Simulation summary

Fe5GeSi4 (space group P212121) by r²SCAN (remark: the magnetic order is undecided) → site magnetic moment (max.) 1.80 μB, energy of the lowest non-ferromagnetic order relative to the ferromagnetic state -1 meV per magnetic atom
CaFeN2 (space group Fdd2) by r²SCAN → site magnetic moment (max.) 2.41 μB, μ_0M_s 0.00 T, magnitude of the spin polarization at the Fermi level 0.00 %, energy of the lowest non-ferromagnetic order relative to the ferromagnetic state -391 meV per magnetic atom
Fe2W2O9 (space group R-3c) by r2SCAN+U → site magnetic moment (max.) 3.99 μB, μ_0M_s 0.00 T, energy of the lowest non-ferromagnetic order relative to the ferromagnetic state -7 meV per magnetic atom
NbFeNiAs (space group Pmm2) by r2SCAN+rVV10 (remark: the magnetic order is undecided) → site magnetic moment (max.) 2.92 μB, μ_0M_s 0.64 T, magnitude of the spin polarization at the Fermi level 23 %, energy of the lowest non-ferromagnetic order relative to the ferromagnetic state 0.0 meV per magnetic atom
CoF2 (space group P-31m) by HSE → site magnetic moment (max.) 2.67 μB, μ_0M_s 0.34 T, energy of the lowest non-ferromagnetic order relative to the ferromagnetic state -17 meV per magnetic atom [measured: CoF2 (rutile, P42/mnm): ordered moment 2.57 μB (powder, for Co, neutron diffraction)]
SrCa3Cr4O8 (space group P4/mmm) by r2SCAN+U → site magnetic moment (max.) 2.76 μB, μ_0M_s 0.00 T, energy of the lowest non-ferromagnetic order relative to the ferromagnetic state -346 meV per magnetic atom
Co2Ni4Si3 (space group Pnma) by r²SCAN (remark: the magnetic order is undecided) → site magnetic moment (max.) 0.31 μB, μ_0M_s 0.08 T, magnitude of the spin polarization at the Fermi level 31 %, energy of the lowest non-ferromagnetic order relative to the ferromagnetic state 1 meV per magnetic atom
CuCoB2O5 (space group P21/c) by r2SCAN+U → site magnetic moment (max.) 2.58 μB, μ_0M_s 0.00 T, energy of the lowest non-ferromagnetic order relative to the ferromagnetic state -13 meV per magnetic atom
Co2Ru5 (space group C2/m) by r²SCAN → site magnetic moment (max.) 2.05 μB, magnitude of the spin polarization at the Fermi level 19 %
HoMn2FeB2 (space group P6/mmm) by r²SCAN (remark: 4f moments left out) → site magnetic moment (max.) 2.33 μB, μ_0M_s 1.04 T, magnitude of the spin polarization at the Fermi level 50 %, energy of the lowest non-ferromagnetic order relative to the ferromagnetic state 6 meV per magnetic atom
Cu9Si12CO32F6 (space group P-1) by r2SCAN+U+rVV10 (remark: the magnetic order is undecided) → site magnetic moment (max.) 0.76 μB, μ_0M_s 0.14 T, energy of the lowest non-ferromagnetic order relative to the ferromagnetic state 0.0 meV per magnetic atom
ZnFe2S4 (space group Pc) by r²SCAN → site magnetic moment (max.) 3.41 μB, μ_0M_s 0.00 T, energy of the lowest non-ferromagnetic order relative to the ferromagnetic state -496 meV per magnetic atom
YPdRuO5 (space group P21/c) by r²SCAN → site magnetic moment (max.) 1.32 μB, μ_0M_s 0.00 T, energy of the lowest non-ferromagnetic order relative to the ferromagnetic state -93 meV per magnetic atom
Sr2CuTaO6 (space group Fm-3m) by r2SCAN+U → site magnetic moment (max.) 1.04 μB, μ_0M_s 0.00 T, energy of the lowest non-ferromagnetic order relative to the ferromagnetic state -104 meV per magnetic atom
Mn2Fe5GaN8 (space group I-4m2) by r²SCAN (remark: the magnetic order is undecided) → site magnetic moment (max.) 3.20 μB, μ_0M_s 0.20 T, magnitude of the spin polarization at the Fermi level 97 %
CoNi3 (space group Pmma) by r²SCAN → site magnetic moment (max.) 2.01 μB, μ_0M_s 1.11 T, magnitude of the spin polarization at the Fermi level 75 %, energy of the lowest non-ferromagnetic order relative to the ferromagnetic state 76 meV per magnetic atom [measured: Co0.25Ni0.75 (alloy, fcc, Fm-3m): saturation moment per atom 0.876 μB (298 K); CoNi3 (Fm-3m): ordered moment 1.9 μB (for Co, neutron diffraction)]
RuSF2 (space group P21) by r2SCAN+rVV10 → site magnetic moment (max.) 1.07 μB, μ_0M_s 0.00 T, energy of the lowest non-ferromagnetic order relative to the ferromagnetic state -7.7 meV per magnetic atom
BiRuF7 (space group I4/m) by r2SCAN+rVV10 (remark: the magnetic order is undecided) → site magnetic moment (max.) 1.15 μB, μ_0M_s 0.18 T
Fe4Si7 (space group P-4c2) by r²SCAN → site magnetic moment (max.) 1.37 μB, μ_0M_s 0.36 T, magnitude of the spin polarization at the Fermi level 100 %, energy of the lowest non-ferromagnetic order relative to the ferromagnetic state 19 meV per magnetic atom
Ni2NbO5 (space group P1) by r2SCAN+U (remark: the magnetic order is undecided) → site magnetic moment (max.) 1.61 μB, μ_0M_s 0.00 T, energy of the lowest non-ferromagnetic order relative to the ferromagnetic state -1 meV per magnetic atom
PdCrSe3 (space group P-3) by r2SCAN+rVV10 → site magnetic moment (max.) 2.90 μB, μ_0M_s 0.00 T, magnitude of the spin polarization at the Fermi level 0.00 %, energy of the lowest non-ferromagnetic order relative to the ferromagnetic state -9 meV per magnetic atom
Cr2Sn2S5 (space group P2/c) by r2SCAN+rVV10 → site magnetic moment (max.) 2.72 μB, μ_0M_s 0.00 T, energy of the lowest non-ferromagnetic order relative to the ferromagnetic state -1 meV per magnetic atom
EuYBiAuO6 (space group P1) by r²SCAN (remark: the magnetic order is undecided) → site magnetic moment (max.) 5.98 μB, μ_0M_s 0.00 T, energy of the lowest non-ferromagnetic order relative to the ferromagnetic state -0.6 meV per magnetic atom
Sr3BiO5 (space group P4/mmm) by r²SCAN (remark: the magnetic order is undecided) → site magnetic moment (max.) 0.48 μB, μ_0M_s 0.00 T, energy of the lowest non-ferromagnetic order relative to the ferromagnetic state -1 meV per magnetic atom
CrN (space group P63/mmc) by r²SCAN → site magnetic moment (max.) 2.19 μB, μ_0M_s 0.00 T, energy of the lowest non-ferromagnetic order relative to the ferromagnetic state -422 meV per magnetic atom [measured: CrN (NaCl type): ordered moment 2.4 μB (for Cr, low temperature, neutron diffraction)]
Fe3VO6 (space group Ibca) by r2SCAN+U (remark: the magnetic order is undecided) → site magnetic moment (max.) 3.95 μB, μ_0M_s 0.34 T
SrSc3As3 (space group Cmcm) by r²SCAN (remark: the magnetic order is undecided) → site magnetic moment (max.) 0.28 μB, μ_0M_s 0.10 T, magnitude of the spin polarization at the Fermi level 26 %, energy of the lowest non-ferromagnetic order relative to the ferromagnetic state 0.0 meV per magnetic atom
NiFe2O4 (space group Imma) by r2SCAN+U → site magnetic moment (max.) 3.96 μB, μ_0M_s 0.32 T, energy of the lowest non-ferromagnetic order relative to the ferromagnetic state -187.3 meV per magnetic atom [measured: NiFe2O4 (inverse spinel, Fd-3m): ordered moment 4.73 μB (for Fe, octahedral B site, neutron diffraction); NiFe2O4 (trevorite, Fd-3m): saturation magnetisation 0.339 T]
Mg4CoFe10O20 (space group C2/c) by r2SCAN+U → site magnetic moment (max.) 3.96 μB, μ_0M_s 0.22 T, energy of the lowest non-ferromagnetic order relative to the ferromagnetic state -190 meV per magnetic atom
RbLiFe2O4 (space group P21) by r2SCAN+U → site magnetic moment (max.) 3.73 μB, μ_0M_s 0.00 T, energy of the lowest non-ferromagnetic order relative to the ferromagnetic state -301 meV per magnetic atom
TiFeRhSn (space group F-43m) by r²SCAN → site magnetic moment (max.) 2.20 μB, μ_0M_s 0.00 T, magnitude of the spin polarization at the Fermi level 0.00 %, energy of the lowest non-ferromagnetic order relative to the ferromagnetic state -129 meV per magnetic atom
MnNiAl2 (space group P4/mmm) by r²SCAN → site magnetic moment (max.) 3.04 μB, μ_0M_s 0.66 T, magnitude of the spin polarization at the Fermi level 6 %, energy of the lowest non-ferromagnetic order relative to the ferromagnetic state 12 meV per magnetic atom [measured: Ni0.5Mn0.5Al (alloy, Pm-3m): saturation moment per atom 0.385 μB (4 K, vibrating sample magnetometry)]